Calculated properties

tetragonal MgRh$_{2}$Pt in P4/mmm, lead dopant on a magnesium site (PbMg), 1 in every 8 substituted
functional: DFT-LDA
DOS near E$_{F}$ (about ±0.4 eV): 0.944 states/eV per atom

orthorhombic MnFeB$_{2}$ in Amm2
functional: MS-PBEl
net magnetization: 1.00 μB/atom
experiment: MnFeB2 (alloy, Pnma): saturation moment per atom 0.6816 μB (magnetometry)